Computed values

| Crystal | Space group | System | Method | Result | experiment |
|---|---|---|---|---|---|
| Ca2ScNbO6 | P2_1/c | - | r2SCANh | formation energy per atom -3.4 eV per atom | - |
| Ag2HgSnTe2S2(100) surface | C2 | - | r2SCAN | valence band maximum below the vacuum level 5.1 eV | - |
| Cu2BeSnS4 | I-42m | - | BSE on r2SCAN | Be K-edge XLD 6.17 Mb; Bethe-Salpeter exciton binding energy Eb of the first Be 1s absorption peak -2.1 eV | - |
| BaBi2O6 | P-31m | - | r2SCAN | lattice thermal conductivity κa at 300 K from r2SCAN BTE calculations 4.94 W/(m K); lattice thermal cond. κ_latt ∥ b (T = 300 K, r2SCAN, Boltzmann eq.) 4.94 W/(m K); c-axis κ_lat at 300 K from first-principles Boltzmann transport (r²SCAN) 2.61 W/(m K); Λ at κ_cum/κL = 0.5 (r2SCAN phonon BTE, 300 K) 21.5 nm; average LTC at 300 K excluding isotope scattering, from r2SCAN Boltzmann transport calculations 4.17 W/(m K); 4-phonon to total scattering rate ratio for heat-carrying modes (phonon BTE, r2SCAN, 300 K) 6.7 % | - |
| Pd3Se8 | R-3 | - | r2SCAN | incompressibility 62 GPa | - |
| Fe2Pd | Fd-3m | - | r2SCAN | D_calc 9.25 g/cm3; energy above the convex hull of competing phases 73 meV/atom; atomisation energy per atom 4.49 eV per atom; DOS at the Fermi level 0.48 per eV per atom | - |
| Y2O2(O2) | C2/m | element: O, site: O2 | BSE on r2SCAN | Bethe-Salpeter exciton binding energy Eb of the first O 1s absorption peak 4.5 eV; O K-edge XLD 16.13 Mb | - |
| ZrRuSi | P-62m | - | r2SCAN | D_calc 7.69 g/cm3; energy above the convex hull of competing phases 10 meV/atom; atomisation energy per atom 6.54 eV per atom; DOS at the Fermi level 0.43 per eV per atom | - |
| CaIn | Pm-3m | spin-orbit: if heavy | anisotropic Eliashberg theory in r2SCAN | superconducting transition temperature from anisotropic Eliashberg theory in r2SCAN, including any correction for spin-orbit coupling 0.8 K | - |
| ordered ZnTe0.5Se0.5 | I-42d | - | r2SCAN | lattice thermal conductivity κa at 300 K from r2SCAN BTE calculations 11.22 W/(m K); lattice thermal cond. κ_latt ∥ b (T = 300 K, r2SCAN, Boltzmann eq.) 11.22 W/(m K); c-axis κ_lat at 300 K from first-principles Boltzmann transport (r²SCAN) 11.03 W/(m K); Λ at κ_cum/κL = 0.5 (r2SCAN phonon BTE, 300 K) 118.3 nm; average LTC at 300 K excluding isotope scattering, from r2SCAN Boltzmann transport calculations 11.60 W/(m K); 4-phonon to total scattering rate ratio for heat-carrying modes (phonon BTE, r2SCAN, 300 K) 14.9 % | - |
| ZnInAsS | R3m | - | Boltzmann equation in r2SCAN+rVV10 | ratio of coherence conductivity κc to total lattice thermal conductivity κL at 300 K (BTE with the r2SCAN functional) 1.27 %; ratio of κL in the most conductive direction to that in the least conductive at 300 K (Boltzmann transport, r²SCAN) 1.03; lattice thermal conductivity along the least conductive direction at 300 K (BTE, r2SCAN) 8.49 W/(m K); ⟨Γ/ω⟩ (phonon BTE, r2SCAN, 300 K) 3.28 %; isotropically averaged lattice contribution to the thermal conductivity at 300 K (vdW-corrected r2SCAN) 8.57 W/(m K) | - |
| hessite (Ag2Te) | - | - | r2SCAN+rVV10 | atomic volume 22 Å^3/atom | volume 22.61 Å³/atom (diffraction) |